According to r2SCANh, rhombohedral RbNdS2 (R-3m) has a volume of 29.5 Å³ per atom. In the lab, RbNdS2 (R-3m) shows a volume of 29.06 Å³/atom (293 K, diffraction).
At the DFT (r2SCAN) level, cubic Cu6ZrO8(331) (Fm-3m) shows a surface energy of 1.02 J/m².
At the HSEsol level, wurtzite-stannite Cu2MgSiSe4 shows a calculated least direct gap of 2.14 eV, a calculated band gap with spin-orbit coupling of 2.10 eV, a density of 4.76 g/cm³ and an energy above competing phases of -10 meV/atom. As measured, it has a density of 4.676 g/cm³ (orthorhombic, single crystal, calculated from X-ray cell).
At the DFT (r2SCAN) level, Ni3TeO6 (R3) (remark: the magnetic order is undecided) shows a largest atomic moment of 1.63 μB, a magnetisation of 0.00 T and a lead of parallel spins over the best other order of -18 meV per magnetic atom. Measurements on it find an ordered moment of 1.93 μB (for Ni, taken as equal on the three Ni sites, at 1.5 K, by neutron diffraction, on a powder).
At the DFT-PBEsol level, AuCu3-type YIn3 (Pm-3m) shows a mean surface energy of the equilibrium shape of 0.815 J/m², a flatness of the equilibrium shape of 1, an elongation of the equilibrium shape of 1, a sphericity of the equilibrium shape of 0.91 and a formation energy of a 5 nm particle of -0.331 eV per atom.
At the r2SCAN+rVV10 level, orthorhombic Sc4SeS3(201) (Cmmm) shows a surface energy of 0.79 J/m².
At the r2SCAN+rVV10 level, tetragonal TlBaAg2Te4 (I4mm) shows a bulk modulus of 37 GPa.
At the r2SCAN+rVV10 level, orthorhombic BaLaAuS3 (Cmcm) shows a shear modulus of 25 GPa and a Young's modulus of 65 GPa.
According to RPA, on RPBE's structures, cubic palladium diarsenide(100) (Pa-3) (sites: 1) has an adsorption energy of O in the RPA of 1.27 eV, an adsorption energy of CO in the RPA of -0.15 eV and an adsorption energy of O less that of CO in the RPA of 1.42 eV.
At the DFT (r2SCAN) level, monoclinic Zr2Ta2C3 (C2/m) shows a bulk modulus of 220 GPa.
According to DFT (r2SCAN), tetragonal Sr3AlO4F (I4/mcm) has a net magnetic moment of 0.00 μB per atom.
According to DFT (r2SCAN), monoclinic Hf2NiGa3(20-1) (Cm) (remark: on the first side of (20−1), C next to Ga, Hf and Ni, O to Hf) has a barrier to splitting adsorbed CO in r2SCAN of 1.32 eV and a transition-state energy for splitting CO in r2SCAN of -0.881 eV.
At the band alignment in G0W0 (on r2SCAN's bands) level, zinc-blende magnesium selenide(110) (F-43m) shows an ionisation energy by G0W0 of 7.85 eV and an electron affinity by G0W0 at the most stable face of 3.22 eV.
According to DFT (r2SCAN), monoclinic Zr4Co2In5 (P2/m) has a net magnetic moment of 0.00 μB per atom.
According to DFT (r2SCAN), Ca2HgZnS4 (I-42m) has a density of 3.72 g/cm³, an energy above competing phases of 216 meV/atom and a cohesive energy of 3.55 eV/atom.
At the DFT (r2SCAN) level, monoclinic potassium dititanate (C2/m) shows a formation energy of -2.91 eV per atom.